We ran DFT-r2SCAN on tetragonal ScMgRhPt intermetallic (P4/nmm, no. 129) and found that its formation energy is -1.01 eV/atom.
When cubic strontium lanthanum antimonide (Sr$_{2}$La$_{2}$Sb$_{3}$) (I2$_{1}$3, no. 199) is calculated with DFT-r2SCAN, the density is 5.65 g/cm³, the cohesive energy is 4.05 eV/atom and the states at Fermi level is 0.579 per eV per atom.
When orthorhombic Re$_{2}$Pt intermetallic (Cmcm, no. 63) is calculated with DFT-r2SCAN, the magnetic moment is 0.00 μB/atom.
We ran DFT-r2SCAN on In3GaN4 (I-42m) and found that its magnetic moment is 0.00 μB/atom.
We ran DFT-HSE06 on B2 SrS and found that its volume is 24.2 Å³/atom. Experiment gives SrS (Fm-3m) a volume of 27.27 Å³/atom (diffraction).
When cubic cesium silver palladium bromide (CsAgPdBr$_{6}$) (F$\bar{4}$3m, no. 216) is calculated with DFT-HSE06, the computed band gap is 0.00 eV.
When V5SiB4P2 (P-6m2) is calculated with a learned potential, on a structure that the potential relaxed and DFT didn't, the volume by a learned potential, on a structure that it relaxed and DFT didn't is 10.48 Å³ per atom, the formation energy by a learned potential, on a structure that it relaxed and DFT didn't is -0.709 eV per atom and the energy above rivals by a learned potential, on a structure that it relaxed and DFT didn't is 49 meV per atom.
We ran DFT-r2SCAN on rhombohedral copper nickel sulfide (Cu$_{3}$NiS$_{8}$) (R$\bar{3}$, no. 148) and found that its density is 4.41 g/cm³, its energy above competing phases is 10 meV/atom, its cohesive energy is 3.57 eV/atom and its states at Fermi level is 0.39 per eV per atom.
When trigonal calcium silver sulfide (CaAg$_{2}$S$_{2}$) (P$\bar{3}$m1, no. 164) is calculated with DFT-r2SCAN, the magnetic moment is 0.00 μB/atom.
We ran r2SCAN+rVV10 on PbO (C2/c) and found that its volume is 18.9 Å³/atom. Measurements on PbO (P4/nmm) find a volume of 19.68 Å³/atom (77 K, diffraction).
When trigonal Rb$_{3}$As$_{2}$Cl$_{9}$ (P$\bar{3}$m1, no. 164) is calculated with r2SCAN+rVV10, the formation energy is -1.55 eV/atom.
We ran DFT-r2SCAN on RbTi2O2F5 (Pmm2) and found that its volume is 15.2 Å³/atom.
We ran the Bethe-Salpeter equation (on r2SCAN's bands, from G0W0's gap) on Y2WO6 (P2/c) (gap: G0W0) and found that its computed photon energy of the first bright exciton (counted from G0W0's gap) is 4.43 eV.
When orthorhombic potassium platinum phosphide (K$_{2}$PtP$_{2}$) (Cmcm, no. 63) is calculated with DFT-r2SCAN, the volume is 27.9 Å³/atom.
When orthorhombic Zr$_{2}$BN (Cmcm, no. 63) is calculated with r2SCAN+rVV10, the volume is 12.8 Å³/atom.
When tetragonal Tl(CN)$_{2}$ (I4$_{1}$/a, no. 88) is calculated with DFT-HSE06, the computed band gap is 6.12 eV.